Computed values

Co2FeSi (Fm-3m), ε_biax = +2.25% in the (001) plane, all other strains zero by PET-OMat-S (machine-learned potential) => strain energy Es 13.27 meV per atom, mean in-plane normal stress in the tension-positive convention 8.319 GPa
Ta3Nb3As3Sb2P (C2), -0.75% (001) biaxial strain by GGA-PBEsol (remark: without LO-TO splitting) => highest optical phonon frequency at Γ 361 1/cm
Hf2Sn (Fmmm) by MACE-MPA-0 (machine-learned potential) => maximum zone-centre phonon frequency ω_max of the modelled cell 120.2 1/cm
Ti2PtS4Se2 (P3m1) by vdW-DF3-opt1 => enthalpy of formation -1.07 eV/atom
Pb5Sn3Se8 (R-3m) by r²SCAN (remark: doubtful: the gap is so narrow that the bands may be crossed or inverted) => theoretical E_gap 0.11 eV
In7P2As3Sb2 (R3m), -2.25% strain applied along the [1-100] axis by GGA-PBEsol => softest optical mode frequency at q = 0 (negative if unstable) 21.32 1/cm
PdSnSe4 (C2/m) by rVV10 => average volume per atom 24.3 Å³/atom
PbO2 (Pnnm), at 4.5 GPa by MACE-MPA-0 (machine-learned potential) (remark: without LO-TO splitting) => highest optical phonon frequency at Γ 622 1/cm [expt.: PbO2 (P42/mnm) at ambient pressure: highest zone-centre phonon = 653 cm⁻¹ (Raman)]
Ga3AlP2As2 (Fmm2), shear strain of +1.8% between the [010] and [001] directions by r²SCAN => softest optical mode frequency at q = 0 (negative if unstable) 98.70 1/cm, average ε∞ 9.597, n∞ (orientational average) 3.098
Ta2NbMo3 (P4/mmm) by HSE => density of states N(E) averaged over approximately EF ± 0.2 eV 0.611 states/eV per atom
InGe (P4/mmm) by HSE => enthalpy of formation 0.28 eV/atom
LiAcPH (P4/nmm) by mBEEF => theoretical smallest direct gap 1.159 eV
TaW2Mo5 (I4/mmm) by rMS-RPBEl => density of states N(E) averaged over approximately EF ± 0.2 eV 0.473 states/eV per atom
CsScS2 (R-3m) by LDA => softest optical mode frequency at q = 0 (negative if unstable) 78.19 1/cm
LaScZn2 (P4/mmm) by GGA-PBEsol => enthalpy of formation -0.31 eV/atom
LaPtSb (P63mc) by r²SCAN => ρλ along the c-axis 116.6 10⁻¹⁶ Ω m²
SrNiAuCd (R3m) by OFR2 => density of states N(E) averaged over approximately EF ± 0.2 eV 0.478 states/eV per atom, ⟨vF⟩ 5.351 10⁵ m/s
HfNbO4 (I-4m2) by r²SCAN => enthalpy of formation -3.16 eV/atom
CrB (Cmcm), +1.2% shear strain between [100] and [010] by HSE => softest optical mode frequency at q = 0 (negative if unstable) 279.5 1/cm
CsScSTe (R3m) by WC => hole effective mass mh* harmonically averaged over directions 0.325 m_0
TaV5 (Cmmm) by r²SCAN => density of states N(E) averaged over approximately EF ± 0.2 eV 1.590 states/eV per atom, intraband plasma frequency ωp (isotropic average) 6.104 eV, bulk resistivity × MFP, directional mean 5.038 10⁻¹⁶ Ω m²
PtCoZnGa (F-43m) by vdW-DF2 (remark: not the ground state; doubtful: it includes the strain energy of another functional's geometry) => enthalpy of formation -0.15 eV/atom
Pb3Zn2Te5 (R3m) by HISS+SOC => theoretical E_gap 0.95 eV
PtNi2Si4 (R-3m) by GFN1-xTB (tight binding) => softest optical mode frequency at q = 0 (negative if unstable) 42.35 1/cm